Ag₂CuO₄ (P2₁/c) was studied in r2SCAN+U, with HSE06's ε∞, where its static dielectric constant ε0 equals 10.9. Within DFT (r2SCAN), the (011̄5) face of Sc₂Al₄WO₁₂ (R3̄) is found to have a surface energy σ of 1.58 J/m². Within DFT-PBEsol, TiPdSn (P4̄m2) is found to have a volume per atom of 19.2 Å³/atom. LiTiIrSn (F4̄3m) was studied in r2SCAN+rVV10, where its net magnetization equals 0.00 μB/atom. Within r2SCAN, quasi-harmonic to first order, BeGeN2 (Pna21) is found to have an αV/3 at 300 K (r2SCAN) of 4.1 ppm/°C, a mean αL (r²SCAN, 300–1000 K) of 6.4 ppm/°C, a Grüneisen γ (300 K, r²SCAN) of 0.95 and a thermal pressure coefficient αK_T at 300 K calculated with r²SCAN of 2.50 MPa/K. IrZnGa2 (P42nm) (temperature: 600, bands: hse06, carriers: holes, doping: 19) was studied in phonons at Γ and the response to a field (r2SCAN), where its static permittivity entered in the AMSET transport calculation equals 30.4 and its effective polar phonon frequency in energy units equals 21 meV. Mg3Ti3O2N4 (P-3m1) was studied in DFT (r2SCAN), where its energy width ΔE of the transparent range above the lowest plasmon resonance equals 0.12 eV, its hyperbolic bandwidth equals 0.71 eV, its C* equals 16, its CIELAB lightness equals 41, its red–green coordinate a* equals 9 and its CIELAB yellow-blue coordinate b* equals -14. Within DFT (r2SCAN), Sc₄O₃N (I4/mmm) (NM calculation) is found to have a volume per atom of 11.1 Å³/atom. Within hybrid DFT (HSE06), CeHf₇O₁₆ (P1̄) is found to have a calculated Eg (with SOC) of 3.91 eV, a theoretical density of 9.56 g/cm³ and a signed distance to the hull of all other phases (positive above) of 28 meV atom⁻¹. BaCd₂Sb₂ (Pnma) (temperature: 300) was studied in Boltzmann equation in r2SCAN+rVV10, where its orientation-averaged phonon thermal conductivity at 300 K from r²SCAN Boltzmann transport calculations equals 0.74 W/(m·K), its minimum principal component of κph(300 K) from the BTE at the r²SCAN level equals 0.53 W/(m·K), its κph anisotropy ratio (max/min, 300 K, r2SCAN-BTE) equals 2.05, its average phonon broadening relative to mode frequency at 300 K from the BTE with the r2SCAN functional equals 3.86 % and its r2SCAN BTE coherent share of κ_lat at 300 K equals 18.75 %. Within DFT (r2SCAN), B2 MnNi (Pm-3m) is found to have a volume per atom of 12.5 Å³/atom. As measured, it has a volume of 13.23 Å³/atom (diffraction). Within DFT (r2SCAN), the (312) surface of Mo6IrGe (Pm-3) is found to have a surface energy σ of 2.89 J/m². Within DFT (r2SCAN), WReB₄ (Pmmn) is found to have a compression modulus of 337 GPa. Within hybrid DFT (HSE06), Na₂Cd₃SnO₆ (Fddd) is found to have a volume per atom of 12.6 Å³/atom. Within DFT (r2SCAN), Ba₂SrC₄N₂ (P2₁/c) is found to have a compression modulus of 58 GPa. CuAu-type CuGaSe₂ (temperature: 300) was studied in Boltzmann equation in r2SCAN, where its orientation-averaged phonon thermal conductivity at 300 K from r²SCAN Boltzmann transport calculations equals 9.40 W/(m·K), its minimum principal component of κph(300 K) from the BTE at the r²SCAN level equals 7.81 W/(m·K), its κph anisotropy ratio (max/min, 300 K, r2SCAN-BTE) equals 1.31, its mean fractional phonon linewidth ⟨Γ/ω⟩ at T = 300 K from r²SCAN equals 1.9 % and its r2SCAN BTE coherent share of κ_lat at 300 K equals 1.00 %. Within DFT (r2SCAN), K6AlO3 (C2/m) (wavelength: 633, thickness: 10) is found to have a minimum plasma frequency over polarization directions of 1.66 eV, an Ep,mid/Ep,max of the three principal plasma energies of 0.83, a reflectance R at λ = 633 nm of 64 %, a quasi-static Q_LSPR (−ε1/ε2) at 633 nm of 2.02, a CIELAB lightness of 71 and a red–green coordinate a* of 10. The (001) surface of Zn4Sb2Te3 (P-4m2) was studied in r2SCAN+rVV10, where its surface energy σ equals 0.49 J/m². Within G0W0 from r2SCAN, ThBi₂ (P4/nmm) (start: r²SCAN) is found to have a G0W0 quasiparticle lifetime of electrons 2 eV above the Fermi level of 21.9 fs, an electron λ_inel (2 eV, G₀W₀) of 2.2 nm, a G0W0 hole lifetime at 2 eV of 5.4 fs, a G0W0 hole inelastic mean free path at 2 eV of 1.9 nm and an electron λ_inel (5 eV, G₀W₀) of 0.6 nm. TiV₃O (P4/mmm) (spin-orbit: if heavy) was studied in DFT (r2SCAN), where its r2SCAN logarithmically averaged phonon energy ħω_log, with the spin-orbit coupling correction if any equals 26.5 meV, its clean-limit London penetration depth (r2SCAN, with any spin-orbit correction) equals 59 nm, its intrinsic coherence length ξ0 (r²SCAN, SOC-corrected where applicable) equals 206 nm, its relative width of the superconducting gap distribution on the Fermi surface in r2SCAN, with any spin-orbit coupling correction equals 202 % and its λ⟨ω²⟩ (r2SCAN, with any SOC correction) equals 473 meV². TiPdPb (F4̄3m) (temperature: 300, mass of: Pb, mass: 118.7) was studied in Boltzmann equation in r2SCAN, with Pb's mass set to 118.7, where its Tr(κph)/3 at T = 300 K from the phonon Boltzmann equation at the r2SCAN level, with one atomic species assigned a different mass equals 9.99 W/(m·K), its lattice thermal conductivity along the most conductive direction at 300 K (BTE, r2SCAN, atomic mass of one element changed) equals 9.99 W/(m·K), its r2SCAN BTE phonon thermal conductivity κph in the direction of poorest heat conduction at 300 K, with one element assigned a different mass equals 9.99 W/(m·K), its κL,max/κL,min at 300 K (r²SCAN, BTE, mass of one element modified) equals 1.00, its mean phonon thermal conductivity of the isotopically pure crystal at 300 K from the Boltzmann transport equation in r2SCAN, with the mass of one element altered equals 10.27 W/(m·K) and its mean phonon Γ/ω at 300 K (r2SCAN BTE, atomic mass of one species altered) equals 0.90 %. The (001) face of Na₃LiMg₄Al₂(PO₄)₆ (C2) was studied in DFT (r2SCAN) (remark: perhaps lowered by a distortion), where its surface energy σ equals 1.15 J/m². AuScO2 (R-3m) (temperature: 300) was studied in DFT (r2SCAN), where its largest principal value of the r2SCAN BTE lattice thermal conductivity tensor at 300 K equals 21.83 W/(m·K), its average lattice thermal conductivity κL at 300 K without isotope scattering (Boltzmann transport equation, r2SCAN) equals 17.56 W/(m·K), its fractional four-phonon contribution to the inverse lifetime of heat-carrying phonons at 300 K from Boltzmann transport theory at the r2SCAN level equals 14.0 %, its Λ50 at 300 K (phonon BTE, r2SCAN) equals 42.3 nm, its κ_lat along the a axis at 300 K from the phonon Boltzmann equation in r2SCAN equals 15.41 W/(m·K) and its lattice thermal cond. κ_latt ∥ b (T = 300 K, r2SCAN, Boltzmann eq.) equals 15.41 W/(m·K). GaMo₄Se₄S₄ (F4̄3m) was studied in derived from Berry phases for the Born charges (r2SCAN), where its average Mo BEC equals 0.45 e.